Task: estimate the DFT (r2SCAN) result for Na2Zn2O3 (P4_32_12) (+2% biaxial strain in the (100) plane).
Answer: theoretical smallest direct gap 1.715 eV

Task: estimate the PBE+U result for Na6CuCrF12 (R-3).
Answer: ΔEf -2.82 eV per atom

Task: estimate the DFT (PBE) result for ordered Hf0.5Zr0.5O2 (Cmmm) (+4.5% shear strain between [100] and [010]).
Answer: frequency of the lowest Γ-point optical mode (negative values denote imaginary frequencies) 106.5 cm-1, ⟨ε∞⟩ 4.872 and long-wavelength index of refraction (isotropic average) 2.207

Q: What does DFT (PBE) give for Sc3YIn2Ga3Sb9 (P31m) (remark: doubtful: it includes the strain energy of another functional's geometry)?
A: The ΔEf is -0.29 eV per atom.

Task: estimate the DFT (PBE) result for Zr2Cr3Fe (Amm2).
Answer: magnetic moment per atom 0.13 μ_B/atom

Task: estimate the DFT (PBE) result for MoCrC2 (P-3m1).
Answer: D(E) averaged from about 0.2 eV below to about 0.2 eV above EF 0.444 states/eV per atom and mean Fermi velocity ⟨vF⟩ 3.001 10⁵ m/s

Q: What does DFT (PBEsol) give for a 2D sheet of Mo2ReS3Se3 (-1.5% biaxial strain in its plane) (remark: doubtful)?
A: The E_vac − EF is 4.09 eV.

Q: What does SevenNet-0+D3(BJ) (machine-learned potential) give for Sc2H3Br3 (R32)?
A: The GH is 25.50 GPa, the modulus of elasticity (Hill average) is 68.60 GPa and the VRH Poisson's ratio is 0.345.

Q: What does PBE+D3(BJ) give for HfPtSe2Te2 (P2/m) (at 2 GPa)?
A: The theoretical band-gap energy is 0.00 eV.

As measured, unstrained SiC (3C, F-43m) has a smallest direct gap of 6.0 eV (298 K).
Task: estimate the DFT-LDA result for 3C-SiC (F-43m) (-1% biaxial strain in the (111) plane).
Answer: theoretical smallest direct gap 4.441 eV

Task: estimate the DFT (PBE) result for Y3Pd4 (R-3) (at 1 GPa).
Answer: D(E) averaged from about 0.4 eV below to about 0.4 eV above EF 0.521 states/eV per atom

Q: What does DFT (PBE) give for Fe3NiAsP (Pmc2_1)?
A: The magnetic moment per atom is 0.64 μ_B/atom.

In experiments on Li2Te (Fm-3m), the volume is 22.93 Å³/atom (diffraction).
Q: What does DFT (r2SCAN) give for antifluorite Li2Te (Fm-3m)?
A: The atomic volume is 22.9 Å³/atom.

Task: estimate the GFN1-xTB (tight binding) result for In2AlP2As (I-4m2).
Answer: C44 26.42 GPa

Q: What does DFT (PBEsol) give for NiCoO2 (R-3m) (on the lattice of PtCoO2) (remark: doubtful)?
A: The D(E) averaged from about 0.2 eV below to about 0.2 eV above EF is 0.787 states/eV per atom, the spin polarization around the Fermi energy is -7.35 % and the highest spin moment of any atom is 0.514 Bohr magnetons.

Task: estimate the HSE06@PBE result for SnZnO2 (P4mm) (at 2 GPa).
Answer: theoretical band-gap energy 1.77 eV

Q: What does PET-OMat-S (machine-learned potential) give for ordered Sc0.5Al0.5N (P4/mmm) (-2% uniaxial strain along [100])?
A: The atomic volume is 10.1 Å³/atom.

Task: estimate the DFT (PBE) result for SiZr5N6 (C2/m).
Answer: Si-site bond length averaged over the 6 nearest neighbours 2.050 angstrom

Task: estimate the MACE-MPA-0 (machine-learned potential) result for Ru2CoNi2Si10 (R3m).
Answer: bulk modulus B0 161 GPa

Q: What does MACE-MPA-0 (machine-learned potential) give for ordered Ge1.5Si1.5N4 (R3)?
A: The atomic volume is 10.7 Å³/atom.

Experimentally, Cu2O (Pn-3m) has a band gap of 2.0 eV (0 K).
Task: estimate the r2SCAN+D3(BJ) result for cuprite Cu2O.
Answer: theoretical band-gap energy 0.78 eV

Q: What does DFT (PBE) give for NaLiTa2S6 (R3) (remark: doubtful: the cell is unstable against strain in DFT)?
A: The C11 is 85.70 GPa, the C12 is 42.30 GPa, the C13 is 32.16 GPa, the C33 is 77.22 GPa and the C44 is -0.41 GPa.

Task: estimate the DFT (PBE) result for RuIrCo (Imm2).
Answer: D(E) averaged from about 0.2 eV below to about 0.2 eV above EF 1.141 states/eV per atom, mean Fermi velocity ⟨vF⟩ 3.810 10⁵ m/s, spin polarization around the Fermi energy -19.42 % and highest spin moment of any atom 0.949 Bohr magnetons

Experiment gives PbF2 (Pnma) a volume of 16.01 Å³/atom (diffraction).
Q: What does DFT (PBEsol) give for cotunnite-type PbF2?
A: The atomic volume is 15.7 Å³/atom.